DFT results

* C24H20N2O10 (space group P1): r2SCAN+rVV10 hole mass (at 2° from a) 8.2 m_e
* Zr2PdPtSn2 (space group Pm): r2SCAN hole mass (along b) 0.79 m_e, hole mass (at 2° from a) 0.80 m_e, hole mass (at 2° from the normal to the ab plane) 0.87 m_e
* Tl2CoMnCl6 (space group P-1): r2SCAN+U hole mass (at 8° from [1−1−1]) 3.5 m_e, hole mass (at 7° from [111]) 4.4 m_e, hole mass (at 14° from [1−11]) 7.5 m_e
* C14H30N4O10 (space group P-1): r2SCAN+rVV10 hole mass (at 13° from [011]) 34 m_e
* PbN2Br2 (space group C2/m): r2SCAN+rVV10 hole mass (along a) 1.8 m_e, hole mass (along b) 2.5 m_e
* sodium cobalt fluoride (Na3CoF7) (space group Cm): r2SCAN+U hole mass (at 20° from the normal to the bc plane) 2.3 m_e
* potassium plutonium sulfide (K2PuS3) (space group C2/m): r2SCAN+rVV10 hole mass (along b) 1.8 m_e, hole mass (at 9° from a) 6.8 m_e, hole mass (at 9° from the normal to the ab plane) 13 m_e
* C4H10O2SSn (space group Pnma): r2SCAN+rVV10 hole mass (along b) 1.6 m_e, hole mass (along c) 6.6 m_e
* sodium thallium cerium sulfide (NaTl3Ce2S6) (space group C2/m): r2SCAN+rVV10 hole mass (at 7° from the normal to the ab plane) 0.49 m_e, hole mass (along b) 1.4 m_e, hole mass (at 7° from a) 1.5 m_e
* R-niobia: r2SCAN hole mass (along c) 1.1 m_e, hole mass (along b) 4.3 m_e, hole mass (along a) 10 m_e
* cadmium diarsenide (CdAs2) (space group P41212): r2SCAN+rVV10 hole mass (in the ab plane) 1.1 m_e, hole mass (along c) 0.50 m_e; vs observed: CdAs2 (I4122): hole mass = 0.346 m_e (in the basal plane, cyclotron resonance), hole mass = 0.094 m_e (along c, cyclotron resonance)
* C9H12ClN (space group P-1): r2SCAN+rVV10 hole mass (at 9° from c) 5.1 m_e, hole mass (at 6° from the normal to the bc plane) 10 m_e, hole mass (at 10° from b) 20 m_e